Task: estimate the SevenNet-l3i5 (machine-learned potential) result for Pb<sub>2</sub>ZrSnO<sub>6</sub> [Pmm2].
Answer: volume 14.7 Å³/atom

Task: estimate the DFT-PBE result for Sc2InGaO6 [P-3m1].
Answer: lowest optical phonon at the zone centre (negative if imaginary) 61.71 cm⁻¹

Task: estimate the SevenNet-l3i5 (machine-learned potential) result for Pb<sub>4</sub>FeTaO<sub>8</sub> [Cmmm] (remark: without LO-TO splitting).
Answer: highest zone-center phonon frequency 776 cm-1

Task: estimate the DFT (LDA) result for AlGaAs<sub>2</sub> [Ima2] (remark: doubtful: it includes the strain energy of another functional's geometry).
Answer: energy relative to the P-4m2 order -0.603 meV/atom

Q: What does r2SCAN+D3(BJ) give for AlB<sub>7</sub>Sb<sub>8</sub> [Pmm2]?
A: The formation energy is 0.88 eV/atom.

Task: estimate the optB88-vdW result for Ba2In2O5 [Ima2].
Answer: mean electron effective mass 0.25 m_e

Task: estimate the DFT-r2SCAN result for α-Bi.
Answer: volume 36.7 Å³/atom
Experiment gives it a volume of 35.38 Å³/atom (diffraction).

Q: What does SevenNet-l3i5 (machine-learned potential) give for Hf<sub>2</sub>Ta<sub>3</sub>WC<sub>6</sub> [C2]?
A: The lowest optical phonon at the zone centre (negative if imaginary) is 81.58 cm⁻¹.

Q: What does DFT-PBE give for Fe<sub>2</sub>GeSi [P-6m2] (+2% isotropic strain within the (0001) plane)?
A: The net magnetic moment is 0.54 μB/atom.
In the lab, unstrained FeSi0.5Ge0.5 (alloy, cubic FeSi type, P213) shows a saturation moment per atom of 0.1 μB (polycrystal, 5 K, spontaneous moment, SQUID magnetometry).

Task: estimate the DFT-PBEsol result for BiVO4 [P4/nbm] (+2% biaxial strain in the (001) plane).
Answer: energy relative to the unstrained cell 4.939 meV/atom and mean in-plane stress, positive in tension 3.133 GPa

Q: What does DFT-PBEsol give for 2H-SiGe?
A: The longitudinal speed of sound in a polycrystal is 6.333 km/s, the transverse speed of sound in a polycrystal is 3.786 km/s and the elastic Debye temperature is 449.1 K.

Task: estimate the DFT-PBE result for Ba<sub>2</sub>LaCu<sub>2</sub>TlO<sub>7</sub> [Pmm2] (remark: doubtful).
Answer: density of states within about 0.4 eV of the Fermi level 0.187 states/eV per atom

Q: What does DFT-PBE give for K<sub>3</sub>Sb [Fm-3m] (at p = 2 GPa)?
A: The computed smallest direct gap is 1.732 eV.
As measured, K3Sb (hexagonal, Na3As type, P63/mmc) has a band gap of 1.1 eV (n-type).

Task: estimate the DFT-r2SCAN result for In<sub>6</sub>PAs<sub>5</sub> [Cm].
Answer: formation energy -0.39 eV/atom

Q: What does TPSS give for CuIn [P-3m1] (on the lattice of AuIn) (remark: doubtful)?
A: The mean Fermi velocity is 8.584 10⁵ m/s.

Q: What does MACE-MPA-0 (machine-learned potential) give for Ag<sub>5</sub>PBr<sub>2</sub> [R-3m] (remark: without LO-TO splitting)?
A: The highest zone-center phonon frequency is 282 cm-1.

Q: What does DFT-r2SCAN give for Pd<sub>2</sub>GeSi<sub>2</sub> [I4/mmm]?
A: The density of states within about 0.2 eV of the Fermi level is 0.310 states/eV per atom.

Q: What does DFT-r2SCAN give for a two-dimensional crystal of In<sub>3</sub>Al<sub>2</sub>GaSe<sub>6</sub> (remark: doubtful)?
A: The electron affinity is 4.39 eV.

Task: estimate the PET-OMAD-S (machine-learned potential) result for HgZn<sub>3</sub>S<sub>2</sub>Te<sub>2</sub> [P3m1] (-0.5% isotropic strain within the (0001) plane).
Answer: volume 24.7 Å³/atom

Task: estimate the vdW-DF-cx result for half-Heusler MnNiSb.
Answer: density of states within about 0.2 eV of the Fermi level 0.246 states/eV per atom, mean Fermi velocity 8.026 10⁵ m/s, spin polarisation near the Fermi level 97.81 % and largest spin moment on one atom 3.626 μB
In the lab, it shows an ordered moment of 3.85 μB (half-Heusler, for Mn, spin moment only, XMCD sum rules).

Task: estimate the PBE+D3(BJ) result for β-InSe.
Answer: lattice constant a 4.033 Å, lattice constant c 16.78 Å, density 5.447 g/cm³ and mean distance to the nearest neighbour 2.661 Å
Measurements on it find a = 4, c = 16.62 Å (powder, X-ray diffraction) and a density of 5.55 g/cm³ (hexagonal).

Q: What does SevenNet-l3i5 (machine-learned potential) give for rock-salt ZrN [Fm-3m] (-0.8% uniaxial strain along [110])?
A: The lowest optical phonon at the zone centre (negative if imaginary) is 452.5 cm⁻¹.

Task: estimate the MACE-MPA-0 (machine-learned potential) result for Li<sub>4</sub>SbVO<sub>6</sub> [C2].
Answer: volume 9.7 Å³/atom

Task: estimate the DFT-r2SCAN result for Ca<sub>3</sub>CoCrO<sub>6</sub> [R-3c].
Answer: largest spin moment on one atom 2.850 μB